Simulation summary

- orthorhombic Hf2ZrAlC4 in Pmmm: LDA average volume per atom 11.6 Å^3/atom
- CsRbK2Br4 in P2/m, on the lattice of CsRbK2Cl4: DSH calculated minimum direct band gap 7.790 eV
- tetragonal V3Si in P4/mmm: HSE06 calculated energy band gap 0.00 eV [observed: V3Si (Pm-3n): band gap = 0 eV (a metal, no gap)]
- rhombohedral ordered AlAs0.2Sb0.8 in R3m, pressurized to 3 GPa: AM05 average volume per atom 26.8 Å^3/atom
- cubic Y2CuGa in Fm-3m: HSE06 (remark: without LO-TO splitting) ω_max(Γ) 163 cm^-1
- trigonal RbMgBiBr6 in P312: PET-OMat-S (machine-learned potential) elastic stiffness constant C44 4.35 GPa, polycrystalline Poisson's ratio ν (Hill average) 0.319, longitudinal wave speed c_L in a polycrystal 2.173 km s⁻¹, S-wave velocity of the polycrystalline material 1.121 km s⁻¹, elastic Debye temperature θ_D 109.8 K
- trigonal TiSnS4 in P3m1: rVV10 calculated energy band gap 0.43 eV
- tetragonal NaInGeO4 in I-4: MS-PBEl (remark: doubtful: it includes the strain energy of another functional's geometry) heat of formation -1.63 eV per atom
- 1T-NbSe2, uniaxially strained by -0.75% along [1-100]: optPBE-vdW average volume per atom 22.9 Å^3/atom [observed: unstrained NbSe2 (P-6m2): volume = 21.56 Å³/atom (diffraction)]
- orthorhombic HfTi2V6Mn3 in Immm, -3.6% isotropic strain within the (001) plane: r2SCAN distance from titanium to the furthest atom in its first coordination sphere 3.089 Å, strain perpendicular to the (001) plane 3.138 %
- monoclinic Zr4P2Se3S in Pm: r²SCAN+D3(BJ) average volume per atom 21.9 Å^3/atom
- CuAlO2 in Pna21: MACE-MPA-0 (machine-learned potential) average volume per atom 11.4 Å^3/atom [observed: CuAlO2 (R-3m): volume = 10.04 Å³/atom (diffraction)]